## GaS3Sb [C2/m, monoclinic]
DFT-LDA results
mh* (harmonic average over directions): 0.563 m0

## Te4TiZr [P2/m, monoclinic], uniaxial strain ∥ [010]: +1.2%
rev-vdW-DF2 results
E_strain: 0.788 meV atom⁻¹
applied uniaxial stress (σ > 0 for tension): 0.748 GPa

## CdMn3Te4 [P-3m1, trigonal], at 4.5 GPa
optB86b-vdW results
mean atomic volume: 22 Å³/atom

## AlAs3Ga2 [Imm2, orthorhombic], uniaxial strain ∥ [010]: -0.8%
HSE06@PBE results
calculated electronic band gap: 1.6 eV

## HgMg5STe5 [Cm, monoclinic]
PBE0@PBE results
calculated electronic band gap: 3.0 eV

## platinum monogermanide [P2_13, cubic]
PW91 results
mean density of states in a window of roughly ±0.2 eV centred on EF: 0.297 states/eV per atom

## Ga2GeMgN4 [I-4, tetragonal], biaxial ε∥ = +0.75%, (001) plane
GGA-PBEsol results
mean atomic volume: 12 Å³/atom

## GaIn3Se4 [Pm, monoclinic], uniaxial strain ∥ [100]: -2.4%
PET-OMat-S+D3(BJ) (machine-learned potential) results
E_strain: 2.922 meV atom⁻¹
applied uniaxial stress (σ > 0 for tension): -1.394 GPa

## Sb2O5 [P21/c], +0.8% biaxial strain in the (100) plane
r²SCAN results
mean atomic volume: 12 Å³/atom
experimental value: unstrained Sb2O5 (C2/c): volume 11.37 Å³/atom (diffraction)

## Ta2WCo9 [R3m], +1.5% uniaxial strain along [11-20]
GGA-PBEsol results
mean density of states in a window of roughly ±0.4 eV centred on EF: 0.984 states/eV per atom
E_strain: 2.952 meV atom⁻¹
applied uniaxial stress (σ > 0 for tension): 5.493 GPa

## Cr2O10TlV2 [C2/m, monoclinic]
r²SCAN results
maximum site-projected spin moment: 1.770 Bohr magnetons

## Cd2IP [P3m1, trigonal]
PET-OMAD-S (machine-learned potential) results
lowest optical phonon frequency at Γ (imaginary shown as negative): 45.17 cm-1

## Al3Ga3N5Sb [P3m1, trigonal]
GGA-PBE results
mean density of states in a window of roughly ±0.4 eV centred on EF: 0.107 states/eV per atom

## CuInW2O8 [C2/c], +1% biaxial strain in the (001) plane
AM05 results
E_strain: 1.305 meV atom⁻¹
⟨σ∥⟩ (tension positive): 1.696 GPa

## CaO6SrTa2 [Amm2, orthorhombic]
TPSS results
remark: doubtful: it includes the strain energy of another functional's geometry
ΔEf: -2.8 eV atom⁻¹

## sulvanite-type copper tantalum selenide, uniaxial strain ∥ [111]: +1.6%
r2SCAN+D3(BJ) results
mh* (harmonic average over directions): 0.649 m0
E_strain: 0.964 meV atom⁻¹
applied uniaxial stress (σ > 0 for tension): 0.876 GPa